Within PBEsol, F3 Li3 Mo1 O3 (R3) (at 3 GPa) is found to have a static dielectric constant of 9.4.

Within HSE06, inverse Heusler Fe<sub>2</sub>CoGe is found to have a magnetic moment of 1.79 μB per atom. When it is measured, the saturation moment per atom is 1.35 μB (polycrystal, 5 K, SQUID magnetometry at 5 T).

Within DD-r2SCANH, CsPb2F5 (I4/mmm) is found to have a computed smallest direct gap of 6.431 eV.

Within MACE-MPA-0 (machine-learned potential), Ba1 La2 Mg1 O5 (Immm) is found to have a lowest optical phonon at the zone centre (negative if imaginary) of -36.41 cm⁻¹.

Within HSE06, Al1 H5 Rb2 (P4/mmm) is found to have a lowest optical phonon at the zone centre (negative if imaginary) of 68.32 cm⁻¹.

NiAuTe (F-43m) was studied in WC, where its density of states within about 0.2 eV of the Fermi level equals 0.530 states/eV per atom and its mean Fermi velocity equals 6.072 10⁵ m/s.

BaLaTe2 (C2/m) was studied in PBEsol, where its density of states within about 0.4 eV of the Fermi level equals 0.527 states/eV per atom.

Cd1 Cl6 Na2 Sn1 (R3) was studied in PBEsol, where its bulk modulus equals 29 GPa.